According to DFT (PBEsol), bromine replacing ruthenium in FeSi-type RuSi (site fraction 1/16) has a calculated HOMO-LUMO gap of 0.000 eV.
According to DFT (r2SCAN), pyrochlore Gd2Sn2O7 has a largest local spin magnetic moment μ_spin of 6.918 μB. In experiments on it, the ordered moment is 6 μB (pyrochlore, for Gd, 0.1 K, powder neutron diffraction).
At the MACE-MPA-0 (machine-learned potential) level, WRu2Ir (Cmcm, #63) shows a volume of 15 Å³ per atom.
At the hybrid DFT (HSE06) level, KNaMoO2F4(100) surface (P4/nmm, #129) (12.0-Å-thick slab) (remark: doubtful: the cells may differ in a second way, such as a distortion that only some of them made, so their differences needn't come from the stated change) shows an electron affinity of 3.5 eV.
At the DFT (r2SCAN) level, bismuth replacing silicon (next to 2 C) in SnSi4C2Ge3 (Cm, #8) (site fraction 1/12) shows a substitution energy E_sub of 1.2 eV.
At the OFR2 level, a neutral Ga vacancy (next to 1 N) in Ga5NAs4 (Imm2) (30-atom cell) shows an electronic density of states near the Fermi level (within about 0.4 eV) of 0.270 states/eV per atom.
At the WC level, CsKO8Br2 (R-3m, #166) (remark: doubtful: it includes the strain energy of another functional's geometry) shows a formation energy per atom of -0.3 eV/atom.
According to N12, Au5AgZn4(110) surface (P4/mmm, #123) (8.6-Å-thick slab) has an electronic density of states near the Fermi level (within about 0.2 eV) of 0.293 states/eV per atom.
At the hybrid DFT (HSE06) level, lead replacing thallium (6-fold site) in Tl2MoO4 (C2, #5) (site fraction 1/8) shows a calculated widest band gap in the vicinity of the Fermi level of 3.063 eV, a calculated HOMO-LUMO gap of 0.673 eV, a cell spin magnetic moment of 1 μB and a largest local spin magnetic moment μ_spin of 0.202 μB.
According to MN12-L, aluminum replacing tungsten in β-WP2 (with 25% aluminum) has an electronic density of states near the Fermi level (within about 0.4 eV) of 0.270 states/eV per atom.
According to MACE-MPA-0 (machine-learned potential), Na2ThAs2(10-11) surface (P-3m1, #164) (6.9-Å-thick slab) has a surface energy per unit area of 1.1 J m⁻².
At the hybrid DFT (HSE06) level, Ba2SrAg (R3m, #160) shows a calculated band gap Eg of 0.0 eV.
According to PET-OMat-S (machine-learned potential), gallium replacing tin (site 1 of 3) in CaNb6Sn6 (P6/mmm, #191) (site fraction 1/12) has a substitution energy E_sub of 0.2 eV.
At the DFT (PBEsol) level, a neutral tin-site vacancy in Cd2Sn2As3Sb (C2, #5) (32-atom supercell, elemental reference states) shows a defect formation enthalpy ΔHf of 1.2 eV.
At the DFT (PBEsol) level, gallium replacing silicon (next to 4 Ge, 1 Mo, 1 Si and 4 W) in WMoGeSi3 (P4mm, #99) (site fraction 1/12) shows a substitution energy E_sub of 0.5 eV.
At the OFR2 level, TaNbC2 (P4/nmm, #129) shows a calculated band gap Eg of 0.0 eV.